First-principles data

When trigonal Ir₂Er₃Li (space group P3̄m1, no. 164) is calculated with DFT-r2SCAN, the B_0 is 105 GPa.
When Ta4C3N (space group I4/mmm) is calculated with DFT-r2SCAN, the net magnetic moment μ is 0.0 μB per atom.
When triclinic Pr₂Si₂O₇ (space group P1̄, no. 2) is calculated with DFT-HSE06, the enthalpy of formation is -3.3 eV atom⁻¹.
We ran DFT-r2SCAN on orthorhombic CuZr₆Si₈S₄ (space group Cmcm, no. 63) and found that its atomic volume is 17 Å^3/atom.
When tetragonal BiW₅Ti₂Rb (space group P4/nmm, no. 129) is calculated with r2SCAN+rVV10, the atomic volume is 21 Å^3/atom.
We ran r2SCANh on Bi5Ti2Ta15Nb2O54 (space group P1) and found that its calculated density is 8.37 g/cm3 and its energy above the convex hull of competing phases is 42 meV/atom.
We ran DFT-r2SCAN on tetragonal Al₄In₂Ru₃Co₃ (space group P4/mmm, no. 123) and found that its enthalpy of formation is -0.4 eV atom⁻¹.
We ran DFT-HSE06 on orthorhombic Li₆TeS₂ (space group Immm, no. 71) and found that its enthalpy of formation is -1.3 eV atom⁻¹.
When hexagonal Ag₂Pt₆YNaB₂(0001) surface (space group P6/mmm, no. 191) is calculated with DFT-r2SCAN, the work function Φ is 3.5 eV.
When a tin dopant on a scandium site in orthorhombic ScSbS₃ (space group Pnma, no. 62) is calculated with the study of a defect in HSE06 (with r2SCAN's lattice and size correction), the Sn donor level below the conduction band minimum (HSE06) is 0.55 eV, the HSE06 acceptor ionisation energy of the defect, measured from the top of the valence band is 1.58 eV and the HSE06 depth of the defect's deepest level from the nearer band edge is 0.55 eV.
When tetragonal IrPd₂O₆(211) surface (space group P4₂/mnm, no. 136) is calculated with DFT-PBEsol, the work function Φ is 6.2 eV.
When trigonal Nb₂TiS₆ (space group P3m1, no. 156) is calculated with r2SCAN+rVV10, the enthalpy of formation is -1.3 eV atom⁻¹.
When rhombohedral NaSbSe₂ (space group R3̄m, no. 166) is calculated with PBEsol-1/2, the difference between the minimum direct gap and the fundamental gap in PBEsol-1/2 is 0.15 eV.
We ran DFT-HSE06 on BaSb2(PO4)4 (space group R-3) and found that its computed minimum direct band gap is 3.97 eV and its computed E_g (with SOC) is 3.72 eV.
When tetragonal Ag₂BaGeS₄ (space group I4̄2m, no. 121) is calculated with r2SCAN+rVV10, the computed minimum direct band gap is 1.39 eV.
When Ba3Nb2VO9 (space group P63mc) is calculated with DFT-r2SCAN, the net magnetic moment μ is 0.0 μB per atom.
We ran band alignment in G0W0 (on r2SCAN's bands) on rhombohedral Sb₂P₆TeO₂₃(0001) surface (space group R3̄, no. 148) and found that its E_vac − E_VBM at the G0W0 level is 11.78 eV and its E_vac − E_CBM (G0W0, most stable face) is 7.52 eV.
We ran DFT-HSE06 on Sr3AsN (space group Pnma) and found that its computed band gap is 1.6 eV.
When monoclinic Bi₁₁InPd₆ (space group C2, no. 5) is calculated with DFT-r2SCAN, the net magnetic moment μ is 0.0 μB per atom.
We ran DFT-r2SCAN on tetragonal ordered CdSn₀.₅Ge₀.₅N₂ (space group I4̄, no. 82) and found that its computed band gap is 0.5 eV.
When cubic MoMgBa₂O₆ (space group Fm3̄m, no. 225) is calculated with DFT-HSE06, the computed band gap is 3.5 eV. Experimentally, it has a band gap of 2.7 eV (powder, diffuse reflectance).
When Ba2Ir9Al9 (space group P4/nmm) is calculated with r2SCAN+rVV10, the B_0 is 80 GPa.
When orthorhombic TiPdPr₂O₇ (space group Imma, no. 74) is calculated with DFT-PBEsol, the shear modulus is 90 GPa and the elastic modulus (E) is 234 GPa.
When NaAl3Ge (space group P4/nmm) is calculated with r2SCAN+rVV10, the B_0 is 56 GPa.
When corundum-type Co₂O₃ (element: O) is calculated with r2SCAN+U, the O vacancy formation energy E_vac at the surface is 2.97 eV.
We ran DFT-r2SCAN on pyrite-type PdSb₂ and found that its B_0 is 96 GPa.
We ran DFT-r2SCAN on monoclinic MoScSrNaO₆(112̄) surface (space group Pc, no. 7) and found that its surface energy σ is 1.2 J m-2.
We ran DFT-r2SCAN on orthorhombic AuMnMgTe₆ (space group Pca2₁, no. 29) and found that its atomic volume is 28 Å^3/atom.
When monoclinic Ba₂Pb₄O₂H₂S₅ (space group C2, no. 5) is calculated with vdW-DF3-opt2, the atomic volume is 23 Å^3/atom.
When tetragonal Co₃GdBaB₃F (space group P4/nmm, no. 129) is calculated with DFT-r2SCAN, the shear modulus is 71 GPa and the elastic modulus (E) is 178 GPa.
We ran DFT-r2SCAN on tetragonal Si₂BP (space group I4̄2d, no. 122) and found that its net magnetic moment μ is 0.0 μB per atom.
When orthorhombic AlLiC (space group Pnma, no. 62) is calculated with r2SCAN+rVV10, the atomic volume is 10 Å^3/atom.